First-principles data

fcc Al, +2% uniaxial deformation along [001], cell otherwise fixed by MEAM (force field) -> total energy per atom referenced to zero strain 2.266 meV atom⁻¹, uniaxial stress σ (positive in tension) 2.147 GPa
VTaN (#129) by DFT (r2SCAN) -> phonon-induced electrical resistivity parallel to the basal plane at 300 K 10.63 μΩ cm, phonon-limited resistivity along the c axis at 300 K 57.13 μΩ cm, electron-phonon coupling constant λ 0.380, average distance an electron travels between collisions at 300 K 9.076 nm
β-HgS (F-43m) by DFT-PBEsol (remark: doubtful) -> direction-averaged CLTE at 300 K 2.842 ×10⁻⁶ K⁻¹; vs measured: linear thermal expansion coefficient 7.7 10⁻⁶/K (zincblende, 300 K)
TiSiC2 (#115), -1% biaxial strain parallel to (110) by MACE-MPA-0 (machine-learned potential) -> total energy per atom referenced to zero strain 1.158 meV atom⁻¹, avg. in-plane stress (+ = tension) -1.604 GPa
calcite-type MgCO3 by DFT-PBE -> V/N 10 Å^3/atom; vs measured: volume 9.32 Å³/atom (diffraction)
infinite-layer CuCaO2, +2% biaxial strain parallel to (100) by DFT (r2SCAN) -> V/N 12 Å^3/atom
D022 Ni3Ta by SevenNet-l3i5 (machine-learned potential) -> formation energy per atom -0.4 eV per atom
α-Ta2C (#164) by DFT (r2SCAN) -> formation energy per atom -0.7 eV per atom; vs measured: formation enthalpy -197.5 kJ/mol (298 K)
KS3Br (R3m) by DFT-PBEsol (remark: doubtful) -> electron band mass 2.17 m_0
GaYN2 (#115) by DFT-PBE -> V/N 15 Å^3/atom
SnCuMg (#216) by DFT-PBEsol -> D(E) averaged from about 0.2 eV below to about 0.2 eV above EF 0.338 states/eV per atom, ⟨vF⟩ 10.08 10⁵ m/s, G_VRH 38.89 GPa, VRH Young's modulus 98.90 GPa, C11 122.3 GPa, C12 47.12 GPa
anatase HfO2 by DFT-PBEsol (remark: without LO-TO splitting) -> highest Γ-point phonon frequency 656 cm^-1; vs measured: HfO2 (P21/c): highest zone-centre phonon 773 cm⁻¹ (Raman scattering)
D022 TiAl3 (I4/mmm), at 9 GPa by EAM (force field) (remark: doubtful: it relaxed to a cell whose proportions differ from the given one's by over 8%; without LO-TO splitting) -> highest Γ-point phonon frequency 443 cm^-1
beta-cristobalite SiO2 (#122) by MACE-MPA-0 (machine-learned potential) -> V/N 16 Å^3/atom; vs measured: SiO2 (P3221): volume 13.03 Å³/atom (diffraction)
BaMg2SbAs (C2/m) by DFT (LDA) -> V/N 28 Å^3/atom
rock salt ZrN (#225), -1.5% biaxial strain parallel to (001) by DFT-PBEsol -> V/N 12 Å^3/atom; vs measured: unstrained ZrN (Fm-3m): volume 11.99 Å³/atom (diffraction)